Simulation summary

Task: estimate the HSE06 hybrid DFT result for WMnFeAl (space group F-43m) (+2% biaxial strain in the (001) plane) (remark: without LO-TO splitting).
Answer: ω_max(Γ) 364 1/cm

Task: estimate the DFT (PBEsol) result for Cu6MgAl (space group P-6m2).
Answer: c44 44.05 GPa, Poisson's ratio (Voigt–Reuss–Hill average) 0.339, aggregate compressional wave velocity VP 5.199 km/s, transverse elastic wave velocity in the polycrystal 2.566 km/s and Debye temperature from elastic wave velocities 371.3 K

Task: estimate the DFT-LDA result for Cs2FeCdC6N6 (space group Fm-3m) (at 4 GPa).
Answer: calculated smallest direct gap 4.340 eV

Task: estimate the r2SCAN meta-GGA result for In2GaSb2As (space group P3m1).
Answer: density 5.545 g/cm3, ⟨dNN⟩ 2.643 Å, unit-cell parameter a 4.431 Å, length of lattice vector c 10.88 Å and average distance from the Sb site to its 4 nearest neighbors 2.760 Å

Measurements on Ni3Co (Fm-3m) find an ordered moment of 1.9 μB (for Co, neutron diffraction).
Q: What does DFT (PBEsol) give for L12 Ni3Co (space group Pm-3m)?
A: The N(E) within ~0.2 eV of EF is 1.501 states/eV per atom, the Fermi-surface average of vF is 2.356 10⁵ m/s, the spin polarisation near the Fermi level is -79.63 % and the maximum local spin moment is 1.710 μB.

Q: What does HSE06 hybrid DFT give for MgScPtRh (space group F-43m)?
A: The calculated energy band gap is 0.00 eV.

Q: What does DFT (PBEsol) give for MgCdO2 (space group R-3m) (remark: without LO-TO splitting)?
A: The ω_max(Γ) is 494 1/cm.

As measured, PbBi2Te4 (R-3m) has a band gap of 0.23 eV (an indirect gap, at 17 K, by angle-resolved photoemission, on a single crystal).
Task: estimate the r²SCAN+rVV10 result for rucklidgeite (PbBi2Te4) (space group R-3m).
Answer: calculated energy band gap 0.83 eV

Task: estimate the r2SCAN meta-GGA result for W2N (space group P63/mmc) (+3% biaxial strain in the (10-10) plane).
Answer: atomic volume 12.5 Å³/atom

Q: What does HSE06+D3(BJ) give for CdBr2 (space group P3m1)?
A: The lowest zone-center optical phonon frequency (negative if imaginary) is 17.86 1/cm.

Q: What does N12 give for In3TiAl2Sb6 (space group Pmm2)?
A: The N(E) within ~0.4 eV of EF is 0.334 states/eV per atom, the spin polarisation near the Fermi level is 55.06 % and the maximum local spin moment is 0.720 μB.

When HfGeSe (P4/nmm) is measured, the volume is 18.61 Å³/atom (diffraction).
Q: What does PET-OMat-S (machine-learned potential) give for HfGeSe (space group P4/nmm)?
A: The atomic volume is 19.0 Å³/atom.

Q: What does MACE-MPA-0 (machine-learned potential) give for Pd3In (space group Pm-3m)?
A: The atomic volume is 16.8 Å³/atom.

Task: estimate the HISS result for Rb2OsO2F4 (space group C2/m) (+1.5% shear strain between [010] and [100]).
Answer: calculated smallest direct gap 4.196 eV

Q: What does PET-OMAD-S (machine-learned potential) give for V6TaMo (space group P4/mmm)?
A: The lowest zone-center optical phonon frequency (negative if imaginary) is 104.2 1/cm.

Task: estimate the HSE06 hybrid DFT result for ScGe2GaSe5 (space group P3m1).
Answer: N(E) within ~0.2 eV of EF 0.286 states/eV per atom